First-principles data

hybrid DFT (HSE06) run on La2NiTiO6 (R-3) finished: calculated direct gap E_g^dir = 4.55 eV
hybrid DFT (HSE06) run on ordered Mg0.5Zn0.5O (P3m1) finished: calculated direct gap E_g^dir = 3.59 eV, calculated band gap with SOC = 3.58 eV; vs measured: Mg0.5Zn0.5O (alloy): band gap 4.5 eV (film, metastable solid solution); Mg0.5Zn0.5O (alloy, P63mc): band gap 4.5 eV (film)